PBE run on dolomite-type SrB2SnO6, Bi dopant on a Sn site, 1 in every 4 substituted finished: substitution energy E_sub = 2.49 eV
LAK run on β-silver aluminium oxide(010) slab, slab thickness = 10.3 Å finished: EA = 4.83 eV
B3LYP+D3(BJ)-ATM run on Ga3AsP2 in Cmc21 finished: theoretical energy band gap = 2.28 eV
rev-vdW-DF2 run on monoclinic PtSSe in P2_1/m, #11, two-dimensional structure, 1L nanosheet finished: valence band maximum below the vacuum level = 5.97 eV
PET-MAD-S 1.6 (machine-learned potential) run on tetragonal SiS2 in I-42d finished: volume per atom = 22.4 Å³ per atom; vs measured: volume = 21.34 Å³/atom (diffraction)
PBE run on NiAs-type VP in P63/mmc, (10-10) surface, 5.4 Å film finished: mean density of states in a window of roughly ±0.2 eV centred on E_F = 0.956 states/eV per atom
r²SCAN run on monoclinic Ti2HfCN2 in C2, #5 finished: theoretical energy band gap = 0.00 eV
PBE run on schiavinatoite (BNbO4), (110) face, slab thickness = 8.9 Å finished: surface energy σ = 1.19 J/m²
LDA run on orthorhombic Cu2GeSe3 in Imm2, (010) surface, 17.8 Å film (remark: doubtful) finished: mean density of states in a window of roughly ±0.2 eV centred on E_F = 0.157 states/eV per atom
PBEsol run on rhombohedral Mg3ZnSnSiO8 in R3m, #160 finished: mean clamped-ion dielectric constant = 3.748, orientationally averaged refractive index in the long-wavelength limit = 1.936, double refraction (n_e − n_o) = -0.035
r²SCAN run on orthorhombic Ag2CuSn in Pmm2, #25, Au dopant on a Cu site, 12.5% Au doping finished: mean density of states in a window of roughly ±0.4 eV centred on E_F = 0.255 states/eV per atom
PBEsol run on Cs2NF in Imm2, (100) surface, 3.7 Å film finished: surface energy σ = 0.04 J/m²
vdW-DF-cx run on 2H-WSSe in P6_3mc, #186, two-dimensional structure, 2L finished: cleavage energy = 0.45 J/m²
SevenNet-0+D3(BJ) (machine-learned potential) run on tetragonal PbTiO3 in P4mm, neutral O vacancy (next to 2 Ti), 30-atom cell, from the pure elements finished: formation energy = 5.10 eV
SevenNet-l3i5 (machine-learned potential) run on hexagonal YPtGa in P-62m, #189 finished: volume per atom = 20.0 Å³ per atom
r²SCAN run on monoclinic ScAl2InO6 in Cm, #8 finished: E_f = -2.98 eV atom⁻¹
PBE run on orthorhombic HfTiN(100) slab in Pmn2_1, #31, slab thickness = 7.9 Å finished: surface energy σ = 2.39 J/m²
PBE+D3(BJ) run on monoclinic GaNbS2Se2 in Pm, #6, two-dimensional structure, 2L (remark: doubtful) finished: work function = 5.56 eV
mBJ run on CuPt-type In0.5Ga0.5P finished: theoretical max. energy gap near E_F = 1.654 eV, theoretical highest occupied to lowest unoccupied eigenvalue gap = 1.654 eV; vs measured: band gap = 1.85 eV (CuPt-ordered, 298 K, ordered alloy, smallest gap observed)
LDA run on tetragonal Fe2AsCl in P4mm, #99, two-dimensional structure, 2L finished: magnetic moment = 1.23 μ_B/atom
optB88-vdW run on HfZrSnSe2S4, two-dimensional structure (remark: doubtful) finished: valence band maximum below the vacuum level = 6.28 eV
PBE run on tetragonal strontium titanium trioxide(100) slab in I4/mcm, #140, slab thickness = 5.6 Å finished: EA = 2.34 eV; vs measured: SrTiO3 (perovskite, Pm-3m): electron affinity = 4.1 eV
MACE-MPA-0 (machine-learned potential) run on trigonal CuInO2 (copper indium oxide) in P3m1, #156, (11-20) face, slab thickness = 5.2 Å finished: surface energy σ = 0.60 J/m²
PBE run on NbWTe4, Sb substituting for Te (next to 1 Nb and 2 W) in a sheet, under +3% of biaxial strain in its plane, 1 in 24 finished: cell length a = 3.713 Å, b-axis length = 6.434 Å, distance between the outermost atomic planes = 3.742 Å, average nearest-neighbor distance at the 3-coordinate dopant site = 2.801 Å, relative variation of the area per atom = 0.000 %
PBEsol run on Pb4HfNbTi2O12 in Amm2 finished: average bond length from Nb to its 6 closest atoms = 2.004 Å
SevenNet-l3i5 (machine-learned potential) run on monoclinic In3Al2GaZn3O12 in Cm, #8 finished: shear modulus (VRH average) = 57.89 GPa, Young's modulus (Voigt–Reuss–Hill average) = 154.9 GPa, maximum phonon frequency at Γ (simulation cell) = 628.7 cm⁻¹, ΔH_mix relative to InGaZnO4 (R3m) and InAlZnO4 (R3m) = -0.950 meV atom⁻¹
PBE+D3(BJ) run on rhombohedral BiSbSe2Te in R3m, #160, two-dimensional structure, 2L finished: cleavage energy = 0.46 J/m²
PET-MAD-S 1.6 (machine-learned potential) run on hexagonal TaC (tantalum(IV) carbide) in P6_3mc, #186, neutral C vacancy defect (site 1 of 2), tantalum-rich, 32 atoms/cell finished: formation energy = 1.48 eV
HSE06@PBE run on monoclinic Si5C3Ge2(100) slab in C2, #5, slab thickness = 15.3 Å finished: theoretical energy band gap = 0.87 eV
MACE-MPA-0 (machine-learned potential) run on trigonal Ag2CdTiO4 in P-3m1, #164, Ta dopant on a Ti site, 1 in every 4 substituted finished: substitution energy E_sub = 1.65 eV
PET-OMat-S (machine-learned potential) run on orthorhombic Ga3AlPAs3 in Amm2, #38, neutral native As interstitial, 32-site supercell, all Δμ = 0 relative to the elemental phases finished: formation energy = 3.17 eV
PBE+D3(BJ) run on MoSTe in R3m, sheet, 2 layers (remark: doubtful) finished: work function = 5.85 eV